Crystal, Symmetry, System, lab value, Functional, Remark, Result
trigonal Ta₂Nb₂CN, P3m1, "biaxial ε∥ = +2%, (0001) plane", -, GGA-PBEsol, without LO-TO splitting, highest phonon wavenumber at q = 0 (without LO–TO splitting) 627 1/cm
tetragonal YZrAl, P4/nmm, -, -, MACE-MPA-0 (machine-learned potential), -, softest optical mode frequency at q = 0 (negative if unstable) 73.29 1/cm
rhombohedral KBrF₆, R-3, in the unit cell of KClF₆, "unstrained KBrF6 (R-3): highest zone-centre phonon = 566 cm⁻¹ (powder, Raman spectroscopy at room temperature)", GGA-PBEsol, without LO-TO splitting, highest phonon wavenumber at q = 0 (without LO–TO splitting) 559 1/cm
tetragonal LuScV₂O₈, I-4m2, -, -, HSE, -, Γ-point frequency of the computational cell's topmost phonon branch 964.4 1/cm; excess enthalpy over a mechanical mixture of I41/amd ScVO₄ and I41/amd LuVO₄ 9.093 meV per atom
orthorhombic ordered CdSe₀.₂₅Te₀.₇₅, Cmmm, -, -, WC, -, heat of formation -0.30 eV per atom
orthorhombic BaSnO₃, Cmcm, -, -, r2SCAN+D3(BJ)-ATM, doubtful: it includes the strain energy of another functional's geometry, heat of formation -2.37 eV per atom
tetragonal TaRhCoZn, I-4m2, under 20 GPa, -, GGA-PBEsol, -, theoretical band gap Eg 0.00 eV
Ag2SeO4, Fddd, on the lattice of Ag2SO4, -, GGA-PBEsol, -, mean NN distance 1.823 angstrom; average Se-site bond length (4 nearest neighbors) 1.663 angstrom
Ca2AuP, R3m, -, -, r²SCAN, doubtful, harmonic mean of the directional hole effective masses 1.154 m0
trigonal ordered Ba₀.₅Ca₀.₅AgAs, P-3m1, -, -, optB88-vdW, -, K0 51 GPa
tetragonal KBSiS₄, I-4, -, -, GGA-PBEsol, -, static dielectric constant κ 7.5
rhombohedral CdSrICl₃, R3m, -, -, GGA-PBEsol, -, softest optical mode frequency at q = 0 (negative if unstable) 14.72 1/cm; average high-frequency dielectric constant 3.420; mean long-wavelength refractive index 1.849; ne − no -0.181
monoclinic MoTiSiGe₃, C2, -, -, PET-OMAD-S (machine-learned potential), -, Γ-point frequency of the computational cell's topmost phonon branch 345.3 1/cm
tetragonal ordered AgIn₀.₅Ga₀.₅, P4/mmm, -, -, SG4, -, average volume per atom 18.2 Å³ per atom
wurtzite GaN, -, "+2.4% [1-100] uniaxial strain, lateral dimensions fixed", -, PET-MAD-S 1.6 (machine-learned potential), -, "energy relative to the unstrained structure 6.881 meV per atom; σ (uniaxial, tension positive) 7.981 GPa"
CdAl2Te2Se2, C2, -, -, GGA-PBEsol, -, me* 0.19 m0
trigonal CoCu₂In₂, P3m1, under 16 GPa, -, HSE12s, -, theoretical band gap Eg 0.00 eV
tetragonal Cs₃AuI₂, I4/mmm, -, -, MACE-MPA-0 (machine-learned potential), -, average volume per atom 57.2 Å³ per atom
orthorhombic InGa₂BP₃Sb, Amm2, -, -, GGA-PBEsol, doubtful, average high-frequency dielectric constant 12.41; mean long-wavelength refractive index 3.523
CuZnI3Br, P1, -, -, rVV10, -, heat of formation -0.66 eV per atom
rhombohedral ordered In₀.₅Al₀.₅P₀.₇₅As₀.₂₅, R3m, "biaxial ε∥ = +3%, (0001) plane", -, GFN1-xTB (tight binding), -, average volume per atom 25.0 Å³ per atom
hexagonal InGaO3, P63/mmc, -0.8% biaxial strain in the (11-20) plane, -, r²SCAN, -, softest optical mode frequency at q = 0 (negative if unstable) 58.87 1/cm; orientation-averaged phonon thermal conductivity at 300 K 25.29 W m⁻¹ K⁻¹; lattice thermal conductivity perpendicular to the c axis at 300 K 25.98 W m⁻¹ K⁻¹; c-axis phonon thermal conductivity κph at T = 300 K 23.92 W m⁻¹ K⁻¹; mean κ_lat of the monoisotopic crystal at T = 300 K 25.41 W m⁻¹ K⁻¹
tetragonal ordered MgGe₀.₅Si₀.₅Sb₂, I-4, -, -, GGA-PBEsol, doubtful, average high-frequency dielectric constant 14.87; mean long-wavelength refractive index 3.856
cubic Sc₃SnO, Pm-3m, -, -, GGA-PBEsol, without LO-TO splitting, highest phonon wavenumber at q = 0 (without LO–TO splitting) 451 1/cm
monoclinic Sr₂SnPbSi, Pm, "biaxial ε∥ = +2.4%, (010) plane", -, GGA-PBEsol, -, theoretical band gap Eg 0.00 eV
monoclinic CsAgAsCl₆, C2, +0.5% axial strain in the [001] direction, -, GGA-PBEsol, -, average volume per atom 32.6 Å³ per atom
orthorhombic Mg₃CaO₄, Cmmm, -, -, r²SCAN, -, softest optical mode frequency at q = 0 (negative if unstable) 208.2 1/cm
cubic Au₆BSn₂, Fm-3m, -, -, PET-OMat-S (machine-learned potential), without LO-TO splitting, highest phonon wavenumber at q = 0 (without LO–TO splitting) 401 1/cm
orthorhombic SrGaAlTe₂S₂, Pnc2, -, -, r²SCAN, -, Γ-point frequency of the computational cell's topmost phonon branch 443.1 1/cm; excess enthalpy over a mechanical mixture of P4/nbm SrGaAlTe₄ and P4/nbm SrGaAlS₄ 51.08 meV per atom
rhombohedral RhCu₅, R32, -, -, HSE12s+SOC, -, theoretical band gap Eg 0.00 eV
monoclinic CuAgGe₂N₂O₂, Pm, -, -, GGA-PBEsol, -, static dielectric constant κ 9.1
orthorhombic HfRhPtAu, Pmmm, -, -, HSE, -, elastic-constant Debye temperature TD 328.8 K